Simulation summary

- Al5 Cu1 (P-3m1, #164): PET-MAD-S 1.6 (machine-learned potential) volume 15.2 A^3/atom
- Co1 Ge4 Ni2 Pd1 (Pm, #6), uniaxial strain ε = +1.5% along [100]: DFT (PBEsol) volume 13.7 A^3/atom
- Ge1 Sc4 Sn1 Te8 (C222, #21), under biaxial strain of +3% in the (001) plane: DFT (PBE) volume 31.4 A^3/atom
- Ga3PAs2 (Cm): MACE-MPA-0 (machine-learned potential) volume 22.7 A^3/atom
- Ga2 In2 Se3 Te1 (P3m1, #156): PBE+D3(BJ) volume 28.3 A^3/atom
- Al4P3Sb (R3m), +1% uniaxial strain along [0001]: DFT (PBE) volume 23.1 A^3/atom
- HfZrSi2O8 (P-4m2): MACE-MPA-0 (machine-learned potential) volume 10.7 A^3/atom
- Bi1 Sb1 Se2 Te1 (R3m, #160): DFT (LDA) volume 28.2 A^3/atom
- Ge1 Si5 (Pmma, #51), under 1.5 GPa pressure: Tersoff (force field) volume 20.1 A^3/atom
- alpha-Mg3Sb2, under biaxial strain of +0.5% in the (11-20) plane: DFT (r2SCAN) volume 26.3 A^3/atom [expt.: unstrained Mg3Sb2 (P-3m1): volume 26.18 Å³/atom (diffraction)]
- Ag1 Na3 S2 (Ibam, #72): DFT (PBEsol) volume 22.8 A^3/atom [expt.: volume 23.06 Å³/atom (diffraction)]
- Cs1 F6 Rb1 Zr1 (P-3m1, #164), uniaxial strain ε = +0.75% along [1-100]: DFT (PBEsol) volume 18.4 A^3/atom